DFT results

Task: estimate the DFT-PBEsol result for Al₂CF₂ (P3̄m1) (remark: doubtful).
Answer: reciprocal of the direction-averaged inverse hole effective mass 0.558 m0

Task: estimate the WC result for Heusler GaMnCo₂ (under uniaxial strain of +4.5% in the [111] direction).
Answer: theoretical Eg 0.00 eV
Experiment gives unstrained GaMnCo2 (L2_1 full Heusler, Fm-3m) a band gap of 0 eV (metallic, no gap).